Calculations on the (110) surface plane of K₂Cu₂GeSe₄ (Ibam, No. 72) with HSE06, as a correction to r2SCAN+rVV10 (remark: about 0.5 eV more on a face of like energy) yield an IP (HSE06) of 4.52 eV and a HSE06 electron affinity of the most stable surface of 2.79 eV.

Calculations on the (201) surface plane of BaCaGe (Pnma, No. 62) with r2SCAN meta-GGA yield a surface formation energy of 0.6 J/m^2.

With r2SCAN meta-GGA, we obtain for the (012) surface of Y2Sc3Pd4Si6 (Immm) a surface formation energy of 1.4 J/m^2.

With PBE0, we obtain for ilmenite-type MgGeO₃ a calculated direct band gap of 6.88 eV, a crystallographic density D_x of 4.98 g/cm3 and an energy above the lowest-energy combination of other phases of 15 meV per atom. In experiments on MgGeO3 (R-3), the density is 4.97 g/cm³ (ilmenite). In experiments on MgGeO3 (Pbca), the optical gap is 5.68 eV (polycrystal, 295 K, diffuse reflectance).

Calculations on the (110) surface plane of Ti₃Sn₂O₁₀ (P4̄2₁m, No. 113) (on: cation) with r2SCAN meta-GGA (remark: with the H2O split) yield a H₂O adsorption energy (ΔE_ads) at a cationic metal or metalloid center of -2.13 eV and an E_ads(H₂O) − E_ads(NH₃) on a metal or metalloid ion of -0.23 eV.

With a thermal average over PBEsol's bands (fitted to HSE06's, with spin-orbit coupling), we obtain for CdZnTe2 (I-42d) (carriers: holes) a valence-band conductivity effective mass based on HSE06 bands of 0.514 m₀.

Calculations on BiSe₂ (C2/m, No. 12) with r2SCAN+rVV10 yield a shear modulus of 15 GPa and a Young's modulus of elasticity of 40 GPa.

With r2SCAN meta-GGA, we obtain for Ge3As2P (C2/m) a shear modulus of 19 GPa and a Young's modulus of elasticity of 45 GPa.